Simulation summary

- cubic NbRu₂Al [Fm-3m]: DFT-PBEsol E_form -0.64 eV atom⁻¹
- calcite calcium carbonate [R-3c]: DFT (LDA) calculated electronic band gap 4.97 eV
- B1 yttrium monosulfide, under biaxial strain of +1.6% in the (001) plane: DFT-r2SCAN resistivity–mean free path product in the basal plane 10.38 10⁻¹⁶ Ω m², (ρλ)_c 9.755 10⁻¹⁶ Ω m², ΔE vs. the undeformed cell 8.495 meV per atom, avg. in-plane stress (+ = tension) 3.814 GPa
- NaCl-type strontium sulfide, under 1 GPa: GW (G₀W₀@PBE) calculated electronic band gap 4.00 eV; vs observed: SrS (Fm-3m) at ambient pressure: band gap = 4.1 eV
- cubic aluminum [Fm-3m], under 12 GPa: PET-OMAD-S (machine-learned potential) polycrystalline longitudinal elastic wave velocity vl 8.075 km s⁻¹, polycrystalline shear wave velocity 4.360 km s⁻¹, Debye temperature ΘD from the average sound velocity 595.6 K; vs observed: Al (Fm-3m) at ambient pressure: longitudinal speed of sound = 6.42 km/s (approximate), transverse speed of sound = 3.1 km/s (273 K), Debye temperature = 420 K (approximate value)
- B1 calcium oxide, uniaxial [111] strain of +0.8%: rigid-ion Morse (force field) ΔE vs. the undeformed cell 0.333 meV per atom, uniaxial normal stress (compression negative) 0.989 GPa
- tetragonal Ru₂CuAl [I-4m2], keeping the Ag₂CuAl lattice: AM05 electronic density of states near the Fermi level (within about 0.2 eV) 1.053 states/eV per atom, average electron speed at the Fermi level 2.275 10⁵ m/s
- hcp Re [P63/mmc]: DFT-PBE lowest Γ-point phonon frequency excluding acoustic modes (imaginary reported as negative) 80.54 cm⁻¹
- PdAuInSb [P3m1]: PET-OMAD-S (machine-learned potential) elastic tensor component C44 39.25 GPa, Poisson's ratio νH in the Hill approximation 0.383, polycrystalline longitudinal elastic wave velocity vl 3.510 km s⁻¹, polycrystalline shear wave velocity 1.530 km s⁻¹, Debye temperature ΘD from the average sound velocity 186.5 K
- scheelite-type SrMoO4 [I41/a]: DFT-PBEsol effective mass of electrons 2.34 m_e
- trigonal SrGaSiH [P3m1], under biaxial strain of +2% in the (0001) plane, other dimensions fixed: DFT-PBE effective mass of electrons 0.26 m_e
- cubic GeC₇ [P-43m]: DFT-r2SCAN (remark: doubtful: it includes the strain energy of another functional's geometry) alloy formation energy referenced to the Fd-3m phases of germanium and carbon 717.7 meV per atom
- β-cristobalite silica [I-42d]: DFT-PBEsol volume 15.4 A^3/atom; vs observed: SiO2 (P3221): volume = 12.55 Å³/atom (diffraction)
- trigonal SrMg₂Bi₂ [P-3m1]: DFT-PBEsol volume 31.4 A^3/atom
- cubic barium fluoride, under 5 GPa: DFT-PBE (remark: doubtful) harmonic mean of the directional hole effective masses 3.680 m_e
- beta-cristobalite-like carbon dioxide: DFT-PBE calculated electronic band gap 7.77 eV